DFT results

Within ωB97M-V//ωB97X-D3(BJ), the reactant complex of the gas-phase reaction Hf(CH3)2Cp2 + Si(OH)(CH3)(OSiH3)2 → Hf(OSi(CH3)(OSiH3)2)(CH3)2Cp + CpH (singlet; second reactant: a molecular model of a silanol beside a methyl; surface modeled: a low-k organosilicate) (remark: not checked against measurements) is found to have an enthalpy at 298 K relative to the separated reactants of -27.9 kJ/mol.
Within r2SCAN+rVV10, gadolinium-doped tetragonal HfO₂ (space group P42/nmc) with Gd on 12.5% of its cation sites and compensating vacancies on 3.12% of its O sites (film constrained in plane to the (001) net of the polar phase, biaxially strained by -2%, own lowest-energy orientation, alloy modeled by one Hf₂₈Gd₄O₆₂ SQS) (remark: not checked against measurements; the tetragonal cell is distorted, and is tetragonal only on average) is found to have a mean optical permittivity of 4.67.
Ca₃Au₄ (R-3) (r2SCAN-optimized geometry) was studied in LAK + Boltzmann transport with a constant mean free path (remark: not checked against measurements), where its transverse orbital magnetoresistance Δρ/ρ (averaged over three axes, with field times mean free path at 100 T nm) equals 3.9 %, its transverse orbital magnetoresistance Δρ/ρ (averaged over three axes, with field times mean free path at 1000 T nm) equals 85 %, its longitudinal orbital magnetoresistance Δρ/ρ (averaged over three axes, with field times mean free path at 100 T nm) equals 2.2 % and its longitudinal orbital magnetoresistance Δρ/ρ (averaged over three axes, with field times mean free path at 1000 T nm) equals 36 %.
the electron-attachment-induced fragmentation of vapor-phase C₂F₃Br into CFBrCF⁻ and neutral F (parent molecule: bromotrifluoroethylene) was studied in PBE0-D3(BJ)//ωB97X-D3(BJ) (remark: not checked against measurements), where its thermochemical threshold energy at 0 K equals 2.91 eV.
The band of the bend of NH bonded to C and two Cu (the 2nd highest in wavenumber of 4 such; one mode per cell) at the reacting site after the step aniline → NHPh* + H* (aniline dissociates at a bond to H) on bare copper (111) substrate (0.9 nm² per periodic cell) was studied in PBEsol (remark: not checked against measurements; the product may have lower forms), where its infrared intensity (per cell, field normal to the surface) equals 7.2 km/mol.
A Ga atom (with a share of the trapped electrons; neighbours O at 1.84, 1.89 and 1.92 Å; nearest metal In at 2.62 Å; 3.68 Å from the defect) at interstitial H (charge -1; as a hydroxyl; nearest metals Ga at 2.4 Å, Zn at 2.5 Å, In at 2.5 Å, Zn at 3.0 Å and In at 3.0 Å) in low-density a-InGaZnO₄ model with ρ = 4.75 g·cm⁻³ was studied in HSE06 ΔSCF on r2SCAN geometries (remark: not checked against measurements; a learned potential made the glass; it may ionize in a larger cell; metals trap two of the electrons, and in HSE06 such forms are almost never as stable as charge +1; without the cell's charged background, about 0.2 eV higher per unit of positive charge), where its core-level Ga 2p binding-energy shift (relative to its element's mean in the defect-free film) equals -1.04 eV.
NH3 adsorbed on Rh(111) precovered with 1.3 acac per nm² (1.57 nm² cell, acac: acetylacetonate) was studied in rev-vdW-DF2 (remark: this method missed its lab check on clean surfaces; the clean surface's cell may differ in width), where its change in adsorption energy from the clean surface (positive if weaker) equals -0.15 eV.
Within scalar-relativistic ωB97M-V, an isolated neutral B–Ba atom pair (lowest-energy state found, with respect to the isolated atoms) (remark: not checked against measurements) is found to have an interaction energy (1 Å apart) of 63.58 eV, an interaction energy (1.1 Å apart) of 41.96 eV, an interaction energy (1.2 Å apart) of 27.44 eV, an interaction energy (1.3 Å apart) of 17.91 eV, an interaction energy (1.4 Å apart) of 11.72 eV and an interaction energy (1.5 Å apart) of 7.685 eV.
A free-standing 2.95 nm thick (110) film of RuAl (Pm-3m) (14 atomic layers, with 7.9 H atoms/nm² adsorbed in an ordered layer on the top face, 300 K, current along [1-10]) was studied in RPBE on rescaled r2SCAN geometries (remark: not checked against measurements; a slightly lower magnetic state may exist), where its ballistic conductance per width equals 32.0 G₀/nm, its ballistic conductance per cross-sectional area equals 0.831 ×10¹⁵ S/m², its ratio to the bulk's ballistic conductance per area equals 0.626 and its ratio to the bulk's conductivity (at the same constant relaxation time) equals 0.538.
Al replacing W at the coincidence heterointerface of the tetragonal polymorph of WSi₂, (110) face, and the Ti-terminated (111) face of TiN (one impurity atom per 0.71 nm², near-coincidence match of 4:9 surface cells, in-plane rotation 0.2°, misfit accommodated by straining TiN 1.2% and 0.4%) was studied in RPBE (remark: the same calculation in r2SCAN missed its lab check; an idealized interface, with no sites tried inside the TiN; the conductor would break within itself first), where its Rice-Wang change in the work of separation per solute atom (negative if embrittling) (solute on the WSi2 fracture surface) equals -1.05 eV.
Within optB88-vdW//r2SCAN+rVV10, the reaction HfCp(NMe2)3 → C11H22HfN3* + H* (by C-H scission; HfCp(NMe2)3 = (cyclopentadienyl)tris(dimethylamido)hafnium) at a full inhibitor layer of HCOOH (bound by HCOOH → CHO2* + ½ H2; 7.6 per nm²), less one molecule per cell, on Ru(0001) (clean surface) (in-plane cell area 1.57 nm²) (remark: not checked against measurements; an unconfirmed saddle; the inhibitors move aside, over an unknown barrier) is found to have a transition-state energy (relative to the separated reactants) of -0.14 eV, an activation barrier (from the adsorbed state) of 1.06 eV and a shift of the transition-state energy by the inhibitor (inhibited less uninhibited surface, each at its best site) of 2.04 eV.
An O atom (bonded to 3 Ga; to 4 Ga without the defect; 2.63 Å from the defect) at an O vacancy (charge +2; the missing O was bonded to 3 Ga; nearest metals Ga at 2.1 Å, Ga at 2.4 Å, Ga at 3.0 Å, Ga at 3.2 Å and Ga at 3.5 Å) in amorphous Ga2O3 was studied in r²SCAN (remark: not checked against measurements; a learned potential made the glass; the structure isn't a minimum in HSE06; includes a lasting rearrangement of the glass; without the cell's charged background, about 0.2 eV higher per unit of positive charge; with the core hole its sign may differ), where its initial-state O 1s binding-energy shift (relative to its element's mean in the defect-free film) equals 0.27 eV and its initial-state O 1s binding-energy shift (relative to the same atom without the defect) equals 0.08 eV.
an isolated Hg⁰–Hg⁰ atom pair (lowest electronic state found, classical scattering, repulsive part of the potential, vs. center-of-mass energy) was studied in scalar-relativistic Hartree-Fock (remark: not checked against measurements), where its momentum-transfer cross section (at 100 eV) equals 6.34 Å², its momentum-transfer cross section (at 300 eV) equals 4.16 Å², its momentum-transfer cross section (at 1000 eV) equals 2.43 Å² and its momentum-transfer cross section (at 3000 eV) equals 1.40 Å².
Within ωB97X-D3(BJ), gaseous EtC≡CEt⁺ (doublet, cation of: 3-hexyne) is found to have a Hirshfeld charge on each CH3 group of 0.12 e, a Hirshfeld charge on each CH2 group of 0.22 e, a Hirshfeld charge on each C atom that bears no H of 0.15 e, a Hirshfeld spin population on each CH3 group of 0.01, a lowest Hirshfeld spin population on one CH2 group of 0.12 and a highest Hirshfeld spin population on one CH2 group of 0.13.
Within r2SCAN with semicore states, an O atom (bonded to 3 In at 2.11 to 2.15 Å) in amorphous In2O3 (defect-free, quenched sample 4) (remark: such values missed their lab check; a learned potential made the glass) is found to have a quadrupole coupling C_Q of ¹⁷O of 5.52 MHz.
a freestanding anatase (I41/amd) TiO₂ (112) slab with 2 cation layers (clean surface) was studied in PBEsol on r2SCAN+rVV10 geometries (remark: not checked against measurements; these methods wrongly put other TiO2 phases below rutile), where its energy of the crystal that it was cut from relative to the bulk rutile (P42/mnm) phase equals -63.4 meV per cation.
HCl adsorbed on bare Ta(110) (coverage 0.81 per nm², intact) was studied in vdW-DF2 (remark: the same calculation in r2SCAN+rVV10 missed its lab check; at best metastable, as a reacted form is lower in r2SCAN+rVV10), where its adsorption energy (negative if bound) equals -0.19 eV.
Mo(CO)6 adsorbed on a full inhibitor layer of butanal (bound by butanal → C4H7O* + ½ H2; 5.9 per nm²), less one molecule per cell, on Mo(110) (clean surface) (in-plane cell area 1.54 nm²) was studied in transition-state theory on optB88-vdW//r2SCAN+rVV10 (remark: not checked against measurements; with estimated vibrations), where its log10 of the rate constant of molecular desorption in s⁻¹ (150 °C) equals 11.1, its log10 of the rate constant of molecular desorption in s⁻¹ (250 °C) equals 12.2 and its log10 of the rate constant of molecular desorption in s⁻¹ (350 °C) equals 12.8.
the reaction MoO2(NH3)Br* → MoO2(HBr)(NH2)* on Mo/N-terminated β-Mo2N(001) was studied in harmonic transition-state theory on r2SCAN+rVV10//rev-vdW-DF2 (remark: the same calculation in rev-vdW-DF2 missed its lab check on barriers; only an estimate, as no saddle converged), where its log10 of the forward rate constant in s⁻¹ (200 °C) equals -28.8, its log10 of the forward rate constant in s⁻¹ (300 °C) equals -21.3, its log10 of the forward rate constant in s⁻¹ (400 °C) equals -16.0 and its log10 of the backward rate constant in s⁻¹ (300 °C) equals -8.9.
gaseous AlF3(SMe2)⁻ (doublet, in loosely held pieces, anion of: (dimethyl sulfide)trifluoroaluminium) was studied in ωB97X-D3(BJ), where its zero-point energy equals 2.120 eV.
Potassium incorporated on the silicon sublattice in 4H-silicon carbide (P6₃mc) (2a site, CN = 4 (C), d_avg = 1.88 Å) was studied in r2SCAN with HSE06 band edges, where its zero phonon line (hole capture at charge -1) equals 1.81 eV, its relaxation energy (hole capture at charge -1) equals 0.21 eV, its mean phonon energy (hole capture at charge -1) equals 79 meV, its lower bound on the Huang Rhys factor (hole capture at charge -1) equals 2.7, its classical barrier to nonradiative capture (hole capture at charge -1) equals 3.02 eV and its emission width at 300 K (hole capture at charge -1) equals 0.32 eV.
an O vacancy with added 2 H near the interface of amorphous SiO2 on amorphous InGaZnO4 (model 2) (1.8 Å into the amorphous SiO2 from interface 2) was studied in HISS (remark: one site in one model; the passivant doesn't stay bonded at the defect; its depth differs with its charge; the same calculation in HSE06 missed its lab check), where its transition level above valence band of amorphous InGaZnO4 (+4/+2) equals 2.83 eV.
O₂ as a molecular interstitial in an amorphous oxide with cation composition Ga:Zn = 1:1 (at a site next to a void, relaxing in charge state 0 to triplet O₂ with one O not bonded to any metal and the other bonded to Zn at 2.39 Å, Fermi level at the CBM, relative to O₂ gas) was studied in HSE06 (relaxed in HSE06) (remark: a learned potential made the glass; not checked against measurements, and a related check on crystals missed; without dispersion; one site in one model), where its formation energy (charge 0) equals 1.50 eV, its formation energy (charge -1) equals 0.51 eV and its formation energy (charge -2) equals -0.71 eV.
Within HSE06, copper incorporated on the hafnium sublattice in monoclinic hafnia (P2₁/c) (charge +1, spin 1, about C1 symmetry, nucleus: Cu with 4 O at 1.80 to 1.84 Å, part of the defect, 1.84 Å from the atom with the most spin) (remark: a lower, rearranged state exists; the ground state is unsure) is found to have a net spin on the atom (in its Voronoi cell) of 0.004 electrons, a net s spin on the atom (in its PAW sphere) of -0.004 electrons, a net p spin on the atom (in its PAW sphere) of -0.004 electrons and a net d spin on the atom (in its PAW sphere) of 0.014 electrons.
the gas-phase reaction WBr4 + H2 → WHBr3 + HBr was studied in transition-state theory on ωB97M-V (remark: not checked against measurements; oxidative addition wasn't searched), where its log10 of the rate per molecule in s⁻¹ under 100 Pa of the co-reactant (200 °C) equals -7.9, its log10 of the rate per molecule in s⁻¹ under 100 Pa of the co-reactant (300 °C) equals -5.6 and its log10 of the rate per molecule in s⁻¹ under 100 Pa of the co-reactant (400 °C) equals -4.0.
The reaction SiCl2(g) + H* → SiHCl2* (insertion in a surface bond) at a surface Ge atom on (2×1) phase of H-covered Ge(001) (in-plane supercell area 2.56 nm²) was studied in ωB97M-V//r2SCAN+rVV10 with a CCSD(T) cluster correction (remark: not checked against measurements), where its activation barrier (from the adsorbed state) equals 0.79 eV, its transition-state energy (relative to the separated reactants) equals 0.21 eV, its reverse barrier equals 2.34 eV and its overall barrier (largest rise from any state to a later one) equals 0.79 eV.
The etch step (*Si)2(*SiF)Si• + CH3Cl(g) → (*Si)2(*SiF)SiCl + CH3(g) (the dangling bond taking Cl from CH3Cl) on F-Si(100) surface (2×1, 1 F on each dimer atom) (A_cell = 1.18 nm²) was studied in r2SCAN+rVV10, where its zero-point correction to the activation barrier (from the adsorbed state) equals -0.08 eV, its zero-point correction to the transition-state energy (relative to the separated reactants) equals -0.05 eV, its zero-point correction to the adsorption energy before reaction equals 0.03 eV and its zero-point correction to the reaction energy (from the separated reactants to the separated products) equals -0.17 eV.
Within RPBE on rescaled r2SCAN geometries, carbon hopping between interstitial positions in iridium monosilicide (IrSi) (Pnma) (remark: not checked against measurements) is found to have a migration barrier for diffusion in three dimensions (without zero-point energy) of 1.47 eV and a migration barrier for diffusion in three dimensions (with zero-point energy from r2SCAN) of 1.44 eV.
an additional potassium atom in an amorphous Si-rich SiN:H matrix with 13 atomic percent hydrogen (charge state +1, E_F at midgap, averaged over the lowest-energy site of each cell) was studied in PBEsol on r2SCAN geometries (remark: not checked against measurements; the glass is a bond-switching model), where its solution energy (against bulk K) equals -1.28 eV and its solution energy (against a free K atom) equals -2.21 eV.
Within PBEsol, hexagonal close-packed rhenium (remark: not checked against measurements; the lattice has imaginary phonons at 295 K in one or more functionals) is found to have an electron-phonon coupling constant λ of 0.667, a transport electron-phonon coupling constant λ_tr (along a) of 0.611, a transport electron-phonon coupling constant λ_tr (along c) of 0.694 and a logarithmic average phonon energy ω_log of 15.5 meV. Experiment gives it an electron–phonon coupling constant of 0.46 (by McMillan's formula, McMillan formula from Tc and Debye temperature).
Cl substituting for Al at the coincidence interface of Al3Sc(111) with N-terminated TiN(111) (most stable site, one solute atom per 0.87 nm², matched at 1:4 surface cells, rotated by 0°, TiN strained by -3.4% and -3.4%) was studied in r²SCAN (remark: an idealized interface, with no sites tried inside the TiN), where its shortest Cl-Sc distance from the solute equals 2.47 Å, its shortest Cl-Al distance from the solute equals 2.48 Å, its shortest Cl-N distance from the solute equals 2.72 Å, its Bader charge of the Cl solute equals -1.03 e and its Voronoi volume of the Cl solute equals 15.5 Å³.
the Σ51 (551)[1-10] symmetric tilt grain boundary in rock-salt TiN was studied in PBEsol (remark: not checked against measurements), where its work of separation equals 2.90 J/m².